Calculated properties

As measured, SnS2 (CdI2 type, berndtite, P-3m1) has a band gap of 2.2 eV. We ran HSE06 hybrid DFT on tin sulfide (SnS₂) (space group P4₂/nmc, No. 137) and found that its calculated bandgap energy is 2.0 eV. We ran r2SCAN meta-GGA on barium hafnium oxide (Ba₃HfO₅) (space group P4/mmm, No. 123) and found that its calculated bandgap energy is 3.1 eV. As measured, FeCrO3 (alloy, R-3c) has a band gap of 1.67 eV (diffuse reflectance at room temperature). We ran HSE06 hybrid DFT on FeCrO3 (space group C2/m) and found that its calculated bandgap energy is 3.6 eV. We ran r2SCAN meta-GGA on AsPrSe (space group P4/nmm, No. 129) (remark: 4f levels left out) and found that its calculated bandgap energy is 0.0 eV. When CoAl2Si2 (space group C2/m) is calculated with r2SCAN meta-GGA, the calculated bandgap energy is 0.0 eV. When cobalt aluminum boride (CoAlB) (space group Pmmn, No. 59) is calculated with r2SCAN meta-GGA, the calculated bandgap energy is 0.0 eV. When silver tungsten oxide (Ag₂₆W₇O₃₄) (space group P2, No. 3) is calculated with HSE06 hybrid DFT, the calculated bandgap energy is 1.5 eV. When Ba3LaCuAs4 (space group P4/mmm) is calculated with r2SCAN meta-GGA, the calculated bandgap energy is 0.0 eV. We ran HSE06 hybrid DFT on cesium erbium indium bromide (Cs₂ErInBr₆) (space group Fm3̄m, No. 225) (remark: 4f levels left out) and found that its calculated bandgap energy is 3.5 eV. When copper gallium oxide (CuGaO₃) (space group C2/m, No. 12) is calculated with r2SCAN meta-GGA, the calculated bandgap energy is 0.7 eV. When Br₂TeZr₂ (space group P6₃/mmc, No. 194) is calculated with r²SCAN+D4, the calculated bandgap energy is 0.0 eV. We ran HSE06 hybrid DFT on potassium ruthenium oxide (KRuO₃) (space group R3̄, No. 148) and found that its calculated bandgap energy is 2.2 eV. When intermetallic Ce₂Fe₆Be₁₁ (space group R3̄m, No. 166) is calculated with HSE06 hybrid DFT, the calculated bandgap energy is 0.0 eV. We ran HSE06 hybrid DFT on BeN₄Si₂Zn (space group I4̄, No. 82) and found that its calculated bandgap energy is 4.8 eV. When AlAsCd₂S₂ (space group Pmn2₁, No. 31) is calculated with HSE06 hybrid DFT, the calculated bandgap energy is 1.9 eV. When Ba₂ClMnO₇Si₂ (space group P4bm, No. 100) is calculated with HSE06 hybrid DFT, the calculated bandgap energy is 4.2 eV. When cesium silver zinc arsenide (Cs₂Ag₂ZnAs₂) (space group C2/m, No. 12) is calculated with HSE06 hybrid DFT, the calculated bandgap energy is 2.5 eV. We ran HSE06 hybrid DFT on CdTh5Se4 (space group R-3m) and found that its calculated bandgap energy is 0.0 eV. We ran r²SCAN+rVV10 on LiHg2FeTe4 (space group I-42m) and found that its calculated bandgap energy is 0.5 eV. When rubidium calcium manganese phosphide (Rb₂CaMn₄P₄) (space group I4/mmm, No. 139) is calculated with HSE06 hybrid DFT, the calculated bandgap energy is 1.1 eV. In experiments on TiO2 (phase not stated), the band gap is 3.2 eV (bulk). When TiO2 (space group C2) is calculated with HSE06 hybrid DFT, the calculated bandgap energy is 4.5 eV. We ran r2SCAN meta-GGA on intermetallic NiIrCu (space group P4/nmm, No. 129) and found that its calculated bandgap energy is 0.0 eV. When half-Heusler PtSnTh is calculated with HSE06 with spin-orbit coupling, the calculated bandgap energy is 0.9 eV. We ran HSE06 hybrid DFT on NaO₅OsSi (space group C2/c, No. 15) and found that its calculated bandgap energy is 2.3 eV.